DFT results

| crystal | space group | case | expt. | theory | remark | result |
|---|---|---|---|---|---|---|
| digallium pentatelluride | No. 12 | neutral tellurium vacancy (4-fold site), 35 atoms/cell | Ga2Te5 (I4/m): smallest direct gap 1.36 eV (film, optical absorption corrected for scattering) | HSE06+D3(BJ) | - | computed largest spacing between adjacent energy levels near the Fermi level 0.580 eV; computed energy gap between occupied and unoccupied states 0.000 eV |
| (100)-oriented Pb7S2Se2Te3 surface | No. 2 | film 8.9 angstroms in thickness | - | MACE-MPA-0 (machine-learned potential) | - | γ_surf 0.25 J/m2 |
| Sr3Gd4O9 | R3 | neutral Sr interstitial, 32-atom cell | - | DFT-r2SCAN | - | net spin magnetic moment per cell 58 μB; largest local magnetic moment (spin contribution) 6.977 μB |
| SmB2C2 | No. 127 | - | - | DFT-r2SCAN | - | mean density of states in a window of roughly ±0.2 eV centred on EF 0.662 states/eV per atom; spin polarization near EF 88.34 %; largest local magnetic moment (spin contribution) 5.265 μB |
| (110)-oriented HfTiMoCo surface | No. 216 | film 6.6 angstroms in thickness | - | MS-B86bl | doubtful: it includes the strain energy of another functional's geometry | γ_surf 2.45 J/m2 |
| BaZrIr | P4/nmm | (100) surface, 11.7 Å film | - | r2SCAN+SOC | - | mean density of states in a window of roughly ±0.2 eV centred on EF 1.145 states/eV per atom |
| (001)-oriented Ag3Cu surface | No. 129 | film 15.3 angstroms in thickness | - | vdW-DF-C09 | - | work function φ 4.23 eV |
| (11-20)-oriented RbCdInCl6 surface | No. 149 | film 13.3 angstroms in thickness | - | DFT-HSE06 | - | γ_surf 0.14 J/m2 |
| cubic indium oxide | - | iron incorporated on the indium sublattice (site 1 of 2), site fraction 1/16 | - | rVV10+U | - | net spin magnetic moment per cell 5 μB; largest local magnetic moment (spin contribution) 4.280 μB |
| (101)-oriented Zr2N2O surface | No. 139 | film 11.3 angstroms in thickness | - | r2SCAN+D3(BJ)-ATM+SOC | - | E_vac − E_VBM 5.06 eV |
| Mg4GaSn | - | thin (101)-oriented layer, roughly 11 Å in thickness, corresponding to a {111} face of the cubic parent | - | DFT-HSE06 | - | computed Eg 0.00 eV |
| Mn2Ni3Si | P63/mmc | Al substituting for Si, 1 in 6 | - | MACE-MPA-0 (machine-learned potential) | - | substitutional energy 0.37 eV |
| (0001)-oriented Y4RuIr2 surface | No. 166 | film 15.5 angstroms in thickness | - | HSEsol | - | work function φ 2.87 eV |
| CaAg6Ga4 | P-6m2 | Pb substituting for Ag (10-fold site), 1 in 18 | - | r2SCAN+rVV10 | doubtful: it includes the strain energy of another functional's geometry | substitutional energy 0.51 eV |
| (010)-oriented Tl3Cd2I7 surface | No. 55 | film 14.7 angstroms in thickness | - | DFT-PBEsol | - | mean nearest-neighbour (NN) spacing 2.984 Å; extent of the slab's atomic coordinates along the surface normal 13.11 Å; minimum atomic pair distance r_min 2.739 Å |
| (110)-oriented Rh3Cu7 surface | No. 12 | film 10.5 angstroms in thickness | - | r2SCAN+D3(BJ)-ATM | - | γ_surf 2.29 J/m2 |
| Lu2Te3 | Fddd | (010) surface, 11.9 Å film | - | DFT-PBEsol | - | γ_surf 0.42 J/m2 |
| (001)-oriented VW surface | No. 129 | film 12.2 angstroms in thickness | - | DFT-r2SCAN | - | work function φ 4.25 eV |
| V15Pt | No. 221 | neutral hydrogen interstitial, supercell size: 32 atoms, chemical potential limit: V-rich | - | DFT-HSE06 | doubtful: it includes the strain energy of another functional's geometry | formation energy E_f -0.61 eV |
| (11-20)-oriented barium stannate surface | No. 148 | film 5.7 angstroms in thickness | - | DFT-HSE06 | - | mean nearest-neighbour (NN) spacing 2.101 Å; extent of the slab's atomic coordinates along the surface normal 5.047 Å; minimum atomic pair distance r_min 1.945 Å |
| (010)-oriented PtNiCu2Al6 surface | No. 8 | film 8.3 angstroms in thickness | - | PET-OMat-S (machine-learned potential) | - | γ_surf 1.29 J/m2 |
| Zr2TaC2N | P3m1 | (11-20) surface, 6.5 Å film | - | MS-PBEl | - | mean density of states in a window of roughly ±0.2 eV centred on EF 0.407 states/eV per atom |
| (11-20)-oriented CaScCu2Ga2 surface | No. 164 | film 6.4 angstroms in thickness | - | r2SCAN+D3(BJ)-ATM | - | mean density of states in a window of roughly ±0.2 eV centred on EF 0.707 states/eV per atom |
| CoC4N6 | Pnnm | S substituting for N (next to 1 C), 1 in 24 | - | HISS | - | computed largest spacing between adjacent energy levels near the Fermi level 2.656 eV; computed energy gap between occupied and unoccupied states 2.656 eV; net spin magnetic moment per cell 5 μB; largest local magnetic moment (spin contribution) 1.329 μB |